1. K2Sb2Al2O7 (P-3m1): r2SCAN+D3(BJ)-ATM total (electronic + ionic) dielectric constant 7.0
2. VMn2Sn (Fm-3m): r²SCAN (remark: doubtful) density of states within about 0.2 eV of the Fermi energy 0.203 states/eV per atom, mean carrier speed at the Fermi energy 4.630 10⁵ m/s, spin polarization ratio near the Fermi energy 61.97 %, Voigt–Reuss–Hill shear modulus 41.71 GPa, Young's modulus (Voigt–Reuss–Hill average) 109.5 GPa, C11 115.8 GPa
3. Mg4TeSe3 (P-43m): MACE-MPA-0 (machine-learned potential) frequency of the lowest Γ-point optical mode (negative values denote imaginary frequencies) 68.57 cm^-1
4. InGaP2 (P3m1): HSE06@PBE theoretical energy band gap 1.30 eV; vs measured: InGaP2 (phase not stated): band gap 1.8 eV
5. sillimanite (Al2SiO5), (100) plane strained biaxially by +0.8%: HSE06@PBE theoretical energy band gap 6.99 eV; vs measured: unstrained Al2SiO5 (Pnma): band gap 9.1 eV (single crystal, XPS valence edge plus core-level electron energy loss onset)
6. Sc2YN3 (P-3m1): DFT-LDA density of states within about 0.2 eV of the Fermi energy 0.029 states/eV per atom
7. Janus SnSSe, at 1.5 GPa: PBE0@PBE theoretical energy band gap 1.93 eV; vs measured: SnSSe (alloy, P-3m1): band gap 1.59 eV (nanostructure, diffuse reflectance)
8. AuBiCl4 (Cmmm): PBE+D3(BJ) volume per atom 28.7 Å³/atom
9. Li6MnV2F18 (P1): PBE+U highest spin moment of any atom 2.970 Bohr magnetons
10. PbSe (Cmcm): SCAN (remark: doubtful: it includes the strain energy of another functional's geometry) energy relative to the rock-salt phase 37.98 meV atom⁻¹
11. Ga3AlO6 (Cm): PBE+D3 hole effective mass (harmonic mean over directions) 3.397 m_e
12. PbSnSSe (Pmm2): GGA-PBE unit cell dimension a 4.243 Å, unit-cell edge length b 6.025 Å, c 4.400 Å, mass density 6.451 g cm⁻³, average distance from each atom to its closest neighbor 2.883 Å, smallest first-neighbour distance of sulfur 2.753 Å
13. zinc-blende SiGe (F-43m), +1.5% biaxial strain in the (001) plane, other dimensions held: PBE0@PBE theoretical lowest direct bandgap 2.747 eV
14. LaGa2 (P6/mmm): r²SCAN (remark: doubtful) density of states within about 0.2 eV of the Fermi energy 0.458 states/eV per atom, mean carrier speed at the Fermi energy 5.211 10⁵ m/s
15. TaNbP2 (Pmm2): PET-MAD-S 1.6 (machine-learned potential) heat of formation -1.06 eV/atom
16. Si3GeSn2 (Imm2), (001) plane strained biaxially by +1%: r²SCAN (remark: doubtful) density of states within about 0.2 eV of the Fermi energy 0.035 states/eV per atom
17. CoAg2Cu (R3m): TPSS magnetic moment 0.44 Bohr magnetons per atom
18. PdNi3 (P4/mmm), under uniaxial strain of -2.4% in the [110] direction: GGA-PBE theoretical energy band gap 0.00 eV
19. BiSbTe3, nanosheet, -0.75% in-plane uniaxial strain perpendicular to the shortest lattice vector: HSE06@PBE ionization energy 5.22 eV
20. PbS (P63/mmc): GGA-PBE hole effective mass (harmonic mean over directions) 0.288 m_e; vs measured: PbS (Fm-3m): hole mass 0.1 m_e
21. Sc4InN5 (C2/m), +1.6% biaxial strain in (001), no Poisson relaxation: GGA-PBE theoretical energy band gap 0.73 eV
22. InGaPAs (R3m), (0001) plane strained biaxially by +3.6%: r²SCAN out-of-plane strain ε⊥ for the (0001) orientation -1.753 %
23. SnMgO2, nanosheet: HSE06@PBE theoretical lowest direct bandgap 3.285 eV
24. MnPO3 (C2/m): rSCAN magnetic moment 0.00 Bohr magnetons per atom